First-principles data

crystal; space group; system; experimental value; method; remark; result
Sb4Se3Te3; P1; Se_Te^0 center (site 3 of 3), pure-element reservoirs, 30-atom supercell; -; GGA-PBE; -; defect formation energy -0.15 eV
WSSe; R3m; V_S^0 center, simulation box of 36 atoms; WSSe (R3m): optical gap = 1.77 eV (film, 1 layer, 295 K, micro-photoluminescence peak); optB88-vdW; -; "computed widest band gap in the vicinity of the Fermi level 0.609 eV; computed E_LUMO − E_HOMO 0.609 eV"
SnSi3Ge4; P-43m; neutral Sn-on-Ge antisite, 32-atom cell; -; LDA; -; "average nearest-neighbor outward relaxation at the defect site 0.127 angstrom; maximum change in position of a host atom 0.131 angstrom"
pyrite-type palladium diselenide; -; V_Pd^0 center, simulation box of 24 atoms; -; GGA-PBE; -; near-Fermi-level density of states (DOS, window half-width ≈ 0.4 eV) 0.565 states/eV per atom
ZnO; F-43m; (110) surface, 4.9 Å film; ZnO (P63mc): electron affinity = 4.5 eV; RPBE; -; electron affinity χ 4.15 eV
Sn4PbSe5; I4/mmm; -; -; GGA-PBEsol; -; computed E_LUMO − E_HOMO 0.000 eV
Ga2Al3As5; Cm; (11-20) surface, 6.0 Å film; -; GGA-PBEsol; -; electron affinity χ 5.04 eV
moly disulfide; -; In_Mo center in a sheet, 1 of 12 replaced; -; GGA-PBEsol; -; work function Φ 5.61 eV
MoWN; R3m; (11-20) face, thickness t = 7.2 Å; -; r²SCAN; -; work function Φ 4.18 eV
nickel thiogallate; P-3m1; 2D slab, 1 layer thick; -; r2SCAN+D3(BJ); not the ground state; maximum local spin moment 1.386 μ_B
SnGe2Si3P6; -; 2D slab; -; PBE0@PBE; -; ionization potential 6.41 eV
C11b AlCr2; I4/mmm; (110) face, thickness t = 4.1 Å; -; LDA; doubtful; work function Φ 4.99 eV
Zn4S3Te; P3m1; (11-20) face, thickness t = 3.9 Å; -; RPBE; -; ionization potential 5.81 eV
LiBGeO4; I-4; (100) face, thickness t = 11.3 Å; -; r²SCAN; -; ionization potential 7.51 eV
rutile GeO2; P42/mnm; (001) surface, 5.8 Å film; -; GGA-PBE; -; ionization potential 8.06 eV
Pb2Sn2PdFe; C2; -; -; SevenNet-0 (machine-learned potential); -; volume per atom 22.2 Å^3/atom